Computed values

PET-OMat-S (machine-learned potential) run on ZrTi3C4 (Pmmm, no. 47) finished: average volume per atom = 11.0 Å³ per atom
r²SCAN run on Zr3IrNi2Zn3 (P-62m, no. 189) finished: electrical resistivity at 300 K = 58.0 uOhm cm
HSE06 run on Sc4Zr2ZnGaC2 (I4/mmm, no. 139) finished: S-wave velocity of the polycrystalline material = 4.549 km/s, elastic Debye temperature θD = 569.7 K
r²SCAN run on ScZrW4 (F-43m) finished: calculated bandgap energy = 0.00 eV
PBEsol run on Rb4AuICl2 (P2/m) (remark: doubtful) finished: directionally averaged hole effective mass (harmonic mean) = 1.796 m0
HSE06 run on V4In2CO (P-3m1, no. 164) finished: ΔEf = -0.64 eV atom⁻¹
HSE06 run on Au3Cu2Ag (C2/m, no. 12) finished: ΔEf = -0.05 eV atom⁻¹
SevenNet-l3i5 (machine-learned potential) run on CrB2 (P63/mmc, no. 194) finished: average volume per atom = 8.1 Å³ per atom; vs expt.: CrB2 (P6/mmm): volume 7.82 Å³/atom (diffraction)
PBEsol run on NiPt3Al8 (Pm-3m, no. 221) finished: bulk elastic modulus = 134 GPa
r²SCAN run on K2Ag2SeTe (P-6m2, no. 187) (remark: without LO-TO splitting) finished: maximum zone-center phonon frequency (no LO-TO splitting) = 160 cm^-1
HSE06 run on SrRu2GeP (I4mm) finished: minimum optical phonon frequency ω_min at the Γ point (imaginary modes negative) = 122.5 cm^-1
HSE06 run on LiScNiGe (F-43m, no. 216) (remark: doubtful: it includes the strain energy of another functional's geometry) finished: ΔEf = -0.70 eV atom⁻¹
LDA (VWN) run on Ti2Ag2Cu2InAl (P-4m2, no. 115) finished: DOS near EF (about ±0.2 eV) = 0.530 states/eV per atom
HSE06 run on MnHgCl2 (C2/m, no. 12) finished: average volume per atom = 31.1 Å³ per atom
CHGNet 0.3.0 (machine-learned potential) run on Pt8NiPd (P4/m, no. 83), +0.8% isotropic strain within the (001) plane finished: strain energy per atom = 0.571 meV per atom, mean in-plane stress (negative in compression) = 0.732 GPa
PBEsol run on Co4GaAl2Sn (Pmmm, no. 47) finished: DOS near EF (about ±0.4 eV) = 0.550 states/eV per atom, DOS spin polarization near EF = 16.94 %, arithmetic mean of the Voigt and Reuss shear moduli = 84.98 GPa, aggregate Young's modulus Y (VRH) = 220.9 GPa, highest zone-center phonon frequency of the computed cell = 331.6 cm^-1, maximum spin magnetic moment on a single atom = 0.591 μ_B
LDA run on BeAg2PbTe4 (I-42m, no. 121) (remark: doubtful: it includes the strain energy of another functional's geometry) finished: ΔEf = -0.05 eV atom⁻¹
optB88-vdW run on AgGa3As2S2 (P-4m2) (remark: without LO-TO splitting) finished: maximum zone-center phonon frequency (no LO-TO splitting) = 338 cm^-1
r²SCAN run on Sn2AlTaO6 (R-3, no. 148) finished: directionally averaged hole effective mass (harmonic mean) = 0.440 m0
HSE06 run on SrPtSiGe2 (Fmm2) finished: calculated bandgap energy = 0.00 eV
PBEsol run on PbMgSeTe (R3m) finished: average volume per atom = 26.9 Å³ per atom
HSE12s run on PtGe2 (Pnnm) finished: calculated bandgap energy = 0.00 eV; vs expt.: band gap 0 eV (metallic, no gap)
LDA run on BaZnGa2Al (I-4m2) finished: minimum optical phonon frequency ω_min at the Γ point (imaginary modes negative) = 70.94 cm^-1
SCAN+rVV10 run on black P (Cmce, no. 64), uniaxially strained by -1.5% along [100] finished: average volume per atom = 19.5 Å³ per atom; vs expt.: unstrained P (Cmce): volume 19.03 Å³/atom (293 K, diffraction)